Calculations on Ta6PdAu [P4/mmm] with PET-OMAD-S (machine-learned potential) yield a lowest zone-centre optic mode frequency (negative when imaginary) of 29.00 cm-1.

With SOGGA11, we obtain for Cu2SrGeS4 [I-42m] a mean atomic volume of 20.3 Å³/atom. As measured, Cu2SrGeS4 (P32) has a volume of 20.81 Å³/atom (diffraction).

With r2SCAN, we obtain for Co2PtSiO4 [Fmm2] a hole conductivity effective mass (directional harmonic mean) of 1.349 m0 and a maximum atom-resolved spin moment of 2.551 Bohr magnetons.

With PBEsol, we obtain for TiTaRuCo3 [R3m] an average DOS within approximately ±0.2 eV of the Fermi level of 1.378 states/eV per atom.